Computed values

| Compound | Symmetry | Case | Theory | Calculated band gap [eV] | experiment |
|---|---|---|---|---|---|
| ordered Ga0.8Al0.2N | I-4, tetragonal | - | DSH+SOC | 4.03 | Ga0.8Al0.2N (alloy, wurtzite, P63mc): band gap 3.88 eV (film, 295 K, optical transmission) |
| Mg3AlGaO6 (magnesium aluminum gallium oxide) | R3m, rhombohedral | - | GGA-PBEsol | 3.00 | - |
| Tl2HSeBr | P21/m, monoclinic | +2.4% biaxial strain in the (001) plane | GAM | 1.56 | - |
| ZrPdGe2 | P4/nmm | on the lattice of ZrAuGe2 | HSE06 | 0.00 | - |
| ZrSn3O8 (zirconium tin oxide) | Pmmm, orthorhombic | - | r2SCANh | 3.16 | - |
| NaHTe | P21/m, monoclinic | - | r²SCAN | 2.49 | - |
| NbTi2Ru3 intermetallic | P4/mmm, tetragonal | - | revTPSS | 0.00 | - |
| lead disulfide (PbS2) | Pnnm, orthorhombic | on the lattice of PbSe2 | LC-ωPBE | 5.97 | - |
| ordered Zn0.25Cd0.75S0.25Te0.75 | Cm, monoclinic | - | HSE06 | 1.59 | - |
| ZrTi2Se6 (zirconium titanium selenide) | R-3, rhombohedral | +4.5% biaxial strain in the (0001) plane | HSE12s | 0.57 | - |
| Cd4Cu | I4/mmm | - | GGA-PBEsol | 0.00 | - |
| Si2Sb2TeSe5 | P1 | - | rVV10 | 0.33 | - |